Simulation summary

HfZrSi2O8 [I-4m2], neutral interstitial H atom, 36-atom supercell, referenced to the pure elements by GGA-PBEsol (remark: doubtful: it includes the strain energy of another functional's geometry) => E_form 2.98 eV
HfSSe [P3m1], neutral Hf vacancy, 27-atom supercell, referenced to the pure elements by optB88-vdW (remark: doubtful: it includes the strain energy of another functional's geometry) => E_form 7.41 eV
SnC2Si2 [Cm] by r²SCAN => theoretical band gap 0.00 eV
Ge5Si [Imm2] by AM05 (remark: doubtful: it includes the strain energy of another functional's geometry) => heat of formation 0.02 eV/atom
ScSnGeSbSe5 [P3m1] by rev-vdW-DF2 => theoretical band gap 0.48 eV
zinc iodide [P42/nmc], sheet, thickness of 2 layers by DFT-LDA => theoretical band gap 2.47 eV; vs measured: bulk ZnI2 (I41/acd): band gap = 4.75 eV
InScAl2O6(010) surface [P21/c], slab thickness = 5.1 Å by DFT-LDA (remark: doubtful: it includes the strain energy of another functional's geometry) => γ_surf 1.40 J/m^2
CoAl4 [I4/m] by PET-OMat-S (machine-learned potential) => heat of formation -0.17 eV/atom; vs measured: CoAl4 (γ): formation enthalpy = -161 kJ/mol
Ru3Al [Fm-3m], neutral Ru vacancy (next to 4 Al and 4 Ru), 32-atom supercell, Al-rich conditions by PET-OMat-S (machine-learned potential) => E_form 0.69 eV
TaMoN2 [Imm2] by MACE-MPA-0 (machine-learned potential) (remark: without LO-TO splitting) => highest Γ-point phonon frequency 555 cm⁻¹
AuCoAs2(11-20) surface [P-3m1], slab thickness = 3.8 Å by GGA-PBE => D(E) averaged from about 0.2 eV below to about 0.2 eV above E_F 0.531 states/eV per atom
lithium nitride hydride(001) surface [I41/a], slab thickness = 9.8 Å by HSE06@PBE => theoretical E_g (direct) 2.103 eV
baddeleyite-type TaNO by mBJ => theoretical maximum gap around the Fermi energy 3.059 eV, theoretical energy gap between occupied and unoccupied states 3.059 eV; vs measured: band gap = 2.4 eV (powder, diffuse reflectance)
CdMg3SeTeS2 [Pmm2] by GGA-PBEsol => density ρ 3.592 g/cm^3, average nearest-neighbour interatomic distance 2.529 Å, length of lattice vector a 4.226 Å, b-axis lattice constant 8.457 Å, unit-cell edge length c 5.898 Å, mean bond length at the Te site for 4-fold coordination 2.742 Å
Zr2Au(101) surface [I4/mmm], slab thickness = 12.6 Å by GGA-PBEsol => D(E) averaged from about 0.2 eV below to about 0.2 eV above E_F 0.809 states/eV per atom
ordered Ge0.5625Si0.4375 [P3m1], Sb-on-Si substitution (site 6 of 7), 1 of 21 replaced by GFN1-xTB (tight binding) => theoretical energy gap between occupied and unoccupied states 0.000 eV
InAl2PAs2(100) surface [Imm2], slab thickness = 6.1 Å by rSCAN => E_vac − E_VBM 5.59 eV
Na2SO4 [Cmcm], neutral O vacancy (3-fold site), 28-atom cell, from the pure elements by r²SCAN (remark: doubtful: it includes the strain energy of another functional's geometry) => E_form 3.17 eV
ordered Sn0.75Si0.25O2 [R-3], neutral Sn vacancy, supercell of 24 atoms by GGA-PBEsol => mean outward relaxation of the nearest neighbours around the defect 0.113 Å, displacement d_max of the most displaced host atom 0.260 Å
NbGeCSi [P3m1] by GGA-PBEsol => heat of formation 0.15 eV/atom
zinc tin nitride(11-20) surface [P3m1], slab thickness = 6.8 Å by GGA-PBEsol => E_vac − E_VBM 5.28 eV
manganese phosphorus triselenide [R-3] by HSEsol (remark: not the ground state) => maximum local spin moment 4.438 μ_B; vs measured: ordered moment = 3.6 μB (for Mn, 1.5 K, neutron powder diffraction)
alpha-mercuric iodide [P42/nmc], sheet, thickness of 3 layers by PET-OMat-S+D3(BJ) (machine-learned potential) => energy of cleavage 0.24 J/m^2
zinc fluoride, (001) film, thickness ≈ 8 Å by GGA-PBEsol => length of lattice vector a 6.677 Å, b-axis lattice constant 6.677 Å, average nearest-neighbour interatomic distance 1.942 Å, geometric thickness (center to center of the outermost atoms) 6.345 Å